At the SevenNet-0 (machine-learned potential) level, Mg3AlN3 (P4/mmm) shows a formation enthalpy of -0.64 eV atom⁻¹. At the SCAN+rVV10 level, La2NiGa (R3m, #160) shows a D(E) averaged from about 0.2 eV below to about 0.2 eV above EF of 0.904 states/eV per atom and an average band velocity magnitude at EF of 2.904 10⁵ m/s. According to MACE-MPA-0 (machine-learned potential), In4NP2As (Pm) has a highest phonon frequency at q = 0 for the cell used in the calculation of 459.8 cm⁻¹. At the DFT-r2SCAN level, TiZrV2N4 (P3m1, #156) shows a volume per atom of 11.5 Å3/atom. At the mBEEF level, Cu3Si (Pmm2, #25) shows a D(E) averaged from about 0.2 eV below to about 0.2 eV above EF of 0.247 states/eV per atom and an average band velocity magnitude at EF of 9.404 10⁵ m/s. According to rev-vdW-DF2, LaRh2B2O (I4/mmm, #139) (sheared by +3% between the [110] and [001] axes) has a D(E) averaged from about 0.2 eV below to about 0.2 eV above EF of 0.346 states/eV per atom, a ΔE vs. the undeformed cell of 3.341 meV/atom and a shear stress of 2.769 GPa. According to DFT-HSE06, Tl2Au2Se3S (Amm2, #38) (remark: doubtful) has a theoretical band gap of 0.46 eV. According to DFT-PBEsol, chalcopyrite ZnSiP2 (I-42d, #122) (-2% [110] uniaxial strain) (remark: without LO-TO splitting) has a highest optical phonon frequency at Γ of 490 cm⁻¹. Experimentally, unstrained ZnSiP2 (I-42d) has a highest zone-centre phonon of 494 cm⁻¹ (optical phonon spectroscopy). At the DFT (LDA) level, CsC (Immm, #71) shows a volume per atom of 31.5 Å3/atom. At the DFT-r2SCAN level, Na2AgCuSe2 (P-6m2, #187) shows a volumetric mass density of 4.868 g/cc, an avg. NN distance rNN of 2.721 Å, a cell length a of 4.321 Å, a unit cell dimension c of 7.919 Å and a mean distance d_avg of the 3 nearest atoms from the Cu site of 2.495 Å. According to DFT-PBEsol, TiFeCoGa (F-43m, #216) has a D(E) averaged from about 0.2 eV below to about 0.2 eV above EF of 0.192 states/eV per atom and an average band velocity magnitude at EF of 2.331 10⁵ m/s. According to DFT-r2SCAN, Al2PAs (P3m1, #156) ((0001) in-plane biaxial strain of +2.4%) has a volume per atom of 22.5 Å3/atom. According to SevenNet-l3i5 (machine-learned potential), Ti4Zn (I4/mmm, #139) has a volume per atom of 16.7 Å3/atom. According to mBEEF, ScAsO4 (I4_1/a, #88) has an electron effective mass m* of 1.01 m_0. At the MACE-MPA-0 (machine-learned potential) level, In2AlGaO4 (C2, #5) shows a volume per atom of 18.3 Å3/atom. According to DFT-r2SCAN, SrLu2O4 (Fd-3m, #227) has a theoretical band gap of 3.76 eV. At the MACE-MPA-0 (machine-learned potential) level, HfZrTa2V4Ge4 (I4mm, #107) shows a K0 of 178 GPa. At the DFT-HSE06 level, Y2Se3 (Fddd, #70) shows a volume per atom of 29.1 Å3/atom. According to DFT-r2SCAN, TiTaMoAl (Pmmm) has a D(E) averaged from about 0.2 eV below to about 0.2 eV above EF of 0.815 states/eV per atom, an average band velocity magnitude at EF of 3.364 10⁵ m/s, a Drude plasma energy ħω_p averaged over directions of 4.353 eV and a direction-averaged ρλ of 10.61 10⁻¹⁶ Ω m². At the DFT-HSE06 level, ScAlN2 (R3m, #160) (at a pressure of 16 GPa) shows a theoretical direct gap Eg,dir of 4.490 eV. According to DFT-r2SCAN, V3SnC2 (P63/mmc) (on the lattice of V3AlC2) has a phonon-limited in-plane resistivity ρab at 300 K of 27.40 μΩ·cm, a ρc (phonon-limited, 300 K) of 66.71 μΩ·cm, an electron-phonon mass enhancement parameter λ of 0.663 and an electron mean free path at 300 K of 3.236 nm. At the AM05 level, AgCuSc2Se4 (I-42m) (-0.75% uniaxial strain along [001]) shows a volume per atom of 25.2 Å3/atom. At the DFT-PBEsol level, Ta4Mo3Pt (Pmmm, #47) shows a D(E) averaged from about 0.4 eV below to about 0.4 eV above EF of 0.630 states/eV per atom, a modulus of rigidity (Hill average) of 99.36 GPa, a VRH Young's modulus of 263.5 GPa, a highest phonon frequency at q = 0 for the cell used in the calculation of 249.6 cm⁻¹, a VRH Poisson's ratio of 0.326 and a longitudinal wave velocity of the polycrystalline aggregate of 5.008 km s⁻¹. At the PBEsol+DMFT level, VPtGa (P-62m, #189) shows a theoretical band gap of 0.00 eV.